DFT results

crystal, method, cell volume per atom [A^3/atom], observed
half-Heusler TiCoSn, LAK, 18.7, volume = 18.08 Å³/atom (diffraction)
La2Zr2O7 pyrochlore, DFT-LDA, 13.7, volume = 14.35 Å³/atom (diffraction)